1. magnesium hafnium nitride MgHfN2 in #166, -1.5% uniaxial strain along [0001], other dimensions held: LDA calculated smallest direct gap 2.241 eV
2. K2MgNa2P4Zn3 in #42, +3% uniaxial strain along [100]: HSE06 lowest optical phonon at the zone centre (negative if imaginary) 90.98 cm⁻¹
3. HfTi3C2As2 in P3m1: OFR2 density of states within about 0.2 eV of the Fermi level 0.659 states/eV per atom
4. TiAu5 in Cmmm, at 5 GPa: r2SCAN (remark: without LO-TO splitting) highest zone-center phonon 217 cm⁻¹
5. barium copper silver oxide BaCuAgO2 in #15: PBEsol volume 17.0 Å³ per atom
6. Cr3Si-type Nb3Pt: SCAN+rVV10 volume 16.9 Å³ per atom; vs observed: volume = 17.16 Å³/atom (diffraction)
7. indium gallium aluminum phosphide In3GaAl3P7 in #160: PBE0-1/3+SOC calculated band gap 2.98 eV
8. SrMgIn3 intermetallic in #119: HSE06 density of states within about 0.2 eV of the Fermi level 0.219 states/eV per atom
9. TiOs2Pb intermetallic in #225: PBEsol bulk modulus 235 GPa
10. V3Au2 intermetallic in #139: r2SCAN density of states within about 0.2 eV of the Fermi level 0.726 states/eV per atom
11. Mg4ZnCu3 intermetallic in #123: PET-MAD-S 1.6 (machine-learned potential) elastic constant C44 65.40 GPa, Poisson's ratio (Hill average) 0.299, longitudinal speed of sound in a polycrystal 4.877 km/s, transverse speed of sound in a polycrystal 2.609 km/s, elastic Debye temperature 346.8 K
12. Mg2HfPt3 intermetallic in #123: PBEsol lowest optical phonon at the zone centre (negative if imaginary) 74.25 cm⁻¹
13. LiPdAu6 intermetallic in #139: PET-OMat-S (machine-learned potential) (remark: without LO-TO splitting) highest zone-center phonon 323 cm⁻¹
14. theta-Al2O3, +2% biaxial strain in the (001) plane: r2SCAN (remark: without LO-TO splitting) highest zone-center phonon 833 cm⁻¹; vs observed: unstrained Al2O3 (corundum, R-3c): highest zone-centre phonon = 751 cm⁻¹ (ceramic, Raman backscattering)
15. Sr4MgAg intermetallic in #123: PBEsol volume 38.1 Å³ per atom
16. rhombohedral Al4C3, +5.4% shear strain between [0001] and [11-20]: PBEsol0 (remark: without LO-TO splitting) highest zone-center phonon 899 cm⁻¹; vs observed: unstrained Al4C3 (R-3m): highest zone-centre phonon = 864.4 cm⁻¹ (powder, Raman)